Simulation summary

the potassium sodium platinum hydride KNaPtH4 [Pmmm] was studied in r²SCANh, where its formation energy equals -0.47 eV/atom.

Within DFT (PBE), SrBiO2Br [P21/m] is found to have a volume of 23.9 Å³/atom. When SrBiO2Br (Cmcm) is measured, the volume is 20.88 Å³/atom (diffraction).

U2AsN2 [P-3m1] was studied in DFT (r2SCAN), where its energy given off in reacting with ice equals 1.15 eV per molecule.

the barium gadolinium thorium arsenide BaGdThAs3 [P3m1] (compare: mixture) was studied in DFT (PBEsol), where its volume in PBEsol equals 28.62 Å³ per atom, its formation energy in PBEsol equals -1.348 eV per atom and its largest moment on an atom in PBEsol equals 6.93 μB.